Simulation summary

We ran LDA+SOC on NbSbI [P-6m2] and found that its density of states within about 0.4 eV of the Fermi energy is 0.674 states/eV per atom. We ran GGA-PBEsol on spinel sodium molybdate and found that its a-axis lattice constant is 9.090 Å, its calculated density is 3.643 g/cc, its mean NN distance is 1.951 Å and its mean bond length at the Mo site for 4-fold coordination is 1.776 Å. Experiment gives Na2MoO4 (Fd-3m) a = 9.109 Å (298 K, time-of-flight neutron powder diffraction) and a density of 3.6 g/cm³ (cubic, H1_1 type). We ran GGA-PBE on the (11$\bar{2}$0) surface plane of molybdenum phosphide (MoP) [P$\bar{6}$m2] (film 9.7 angstroms in thickness) and found that its mean NN distance is 2.428 Å, its slab thickness between the outermost nuclei is 8.405 Å and its shortest interatomic distance is 2.378 Å. We ran PET-OMat-S (machine-learned potential) on monoclinic gallium sesquisulfide [Cc] and found that its V/N is 22.9 Å^3/atom. Experiment gives it a volume of 21.34 Å³/atom (294 K, diffraction). We ran GGA-PBEsol on GaAgBeS$_3$ [P$\bar{1}$] (remark: doubtful) and found that its reciprocal of the direction-averaged inverse hole effective mass is 1.359 m_0. When a two-dimensional crystal of 1T-hafnium diselenide [P$\bar{3}$m1] (4L) is calculated with HSE06@PBE, the E$_{vac}$ − E$_{VBM}$ is 5.86 eV. When SnHfSe$_4$ [C2] is calculated with GGA-PBE, the calculated band gap is 0.93 eV. We ran r²SCAN on a Bi-for-Te substitution (site 2 of 3) in Zn$_3$Be$_2$Se$_2$Te$_3$ [Cm] (1-in-9 replacement) and found that its a-axis lattice constant is 7.027 Å, its b-axis lattice constant is 4.060 Å, its lattice parameter c is 16.96 Å, its ⟨d$_{NN}$⟩ (dopant site, 4-fold coordination) is 2.619 Å and its change in average atomic volume is 0.180 %. We ran HSE06@PBE on the H-lanthanum borate (010) surface [P2$_1$/m] (film 5.1 angstroms in thickness) and found that its calculated minimum direct energy gap is 5.950 eV. When a Ga-for-Si substitution in NiCoHfSi$_2$ [I$\bar{4}$m2] (1-in-10 replacement) is calculated with r2SCAN+rVV10, the density of states within about 0.4 eV of the Fermi energy is 0.426 states/eV per atom, the degree of spin polarisation around E$_F$ is 7.57 % and the highest spin moment of any atom is 0.910 μ_B. We ran r²SCAN on Ga substituting for Zn (site 2 of 2) in Cd2HgZn2S5 [R3m] (1 in 8) (remark: doubtful) and found that its substitution energy E$_{sub}$ is 1.34 eV. When a two-dimensional crystal of cadmium(II) chloride (CdCl$_2$) [R$\bar{3}$m] (3L) is calculated with PBE+D3(BJ), the E$_{vac}$ − E$_{CBM}$ is 4.31 eV. We ran GGA-PBEsol on ZrHfSrBaO$_6$ [Pmmm] and found that its calculated band gap is 3.37 eV. We ran PBE+D3(BJ) on Ga2SeS [P-6m2] and found that its a-axis lattice constant is 3.695 Å and its lattice parameter c is 15.65 Å. When the (010) surface plane of bismuth selenoiodide (BiSeI) [Pnma] (film 6.3 angstroms in thickness) is calculated with LDA, the mean NN distance is 2.785 Å, the slab thickness between the outermost nuclei is 4.448 Å and the shortest interatomic distance is 2.540 Å. When TiGeSi$_2$N$_4$O$_2$ [P1] is calculated with GGA-PBE, the V/N is 13.6 Å^3/atom. We ran GGA-PBEsol on TiHfN [Cmmm] and found that its V/N is 13.5 Å^3/atom. When an Al-for-Si substitution in Si$_4$GeC$_3$ [P$\bar{4}$3m] (1-in-16 replacement) is calculated with PET-OMat-S (machine-learned potential), the substitution energy E$_{sub}$ is 0.20 eV. When a S-for-Te substitution (next to 3 Sb) in ScGe$_2$SbTe$_5$ [P3m1] (1-in-20 replacement) is calculated with vdW-DF-cx, the calculated widest DOS gap near the Fermi level E$_F$ is 0.314 eV and the calculated energy gap between occupied and unoccupied states is 0.314 eV. When a neutral O interstitial in Ge5SiN8 [Pm] (28-atom cell, from the pure elements) is calculated with LDA (remark: doubtful: it includes the strain energy of another functional's geometry), the E$_{form}$ is 0.30 eV. We ran LDA on the indium(III) antimonide-I (110) surface (film 11.4 angstroms in thickness) and found that its E$_{vac}$ − E$_{CBM}$ is 4.19 eV. Experimentally, it has an electron affinity of 4.59 eV (single crystal, (110) face, photoelectric threshold minus gap). When copper iron selenide (CuFeSe$_2$) [P3m1] is calculated with MACE-MPA-0 (machine-learned potential), the bulk modulus is 55 GPa. We ran PBE+rVV10L on W$_2$MoTiGe$_8$ [Pm] (remark: doubtful: it includes the strain energy of another functional's geometry) and found that its heat of formation is -0.13 eV/atom. When a vanadium-for-Ti substitution in TiAsCl [P3m1] (-1% (0001) epitaxial strain, dopant fraction 1/9) is calculated with PBE+D3(BJ) (remark: doubtful: the moment doesn't fit the electron count, so bands are partly filled on this k-mesh), the calculated widest DOS gap near the Fermi level E$_F$ is 0.227 eV and the calculated energy gap between occupied and unoccupied states is 0.000 eV. When B1 potassium iodide is calculated with LAK, the calculated band gap is 4.33 eV. In the lab, KI (Fm-3m) shows a band gap of 6.0 eV (rocksalt). When delafossite RhCuO$_2$ is calculated with GGA-PBEsol, the a-axis lattice constant is 3.071 Å and the lattice parameter c is 16.95 Å. Measurements on RhCuO2 (R-3m) find a = 3.08, c = 17.09 Å. We ran r²SCAN on a (110) surface slab of tungsten dioxide (WO$_2$) (roughly 10 Å in thickness, outermost O sites occupied by S) and found that its WF is 4.91 eV. We ran HSE06@PBE on a two-dimensional crystal of SnGeSe$_2$ [P2$_1$/m] (2L) and found that its calculated band gap is 1.15 eV. We ran HSE on a Fe-for-Mo substitution (site 1 of 2) in V$_2$Mo$_2$SeTe$_7$ [P3m1] (x_Fe = 25%) and found that its net spin magnetisation per cell is 6.038 μ_B and its highest spin moment of any atom is 2.797 μ_B. We ran HSE on the (0001) surface of trigonal Te [P3121] (6.0 Å film) and found that its calculated band gap is 0.85 eV. As measured, bulk Te (P3121) has a band gap of 0.32 eV (300 K, direct). We ran GGA-PBE on the Ga$_2$CaP$_2$ (11$\bar{2}$0) surface [P6$_3$/mmc] (film 7.7 angstroms in thickness) and found that its surface energy is 0.81 J m⁻². We ran optB88-vdW on a two-dimensional crystal of hafnium ditelluride (HfTe$_2$) [P$\bar{3}$m1] (4L) and found that its WF is 4.98 eV.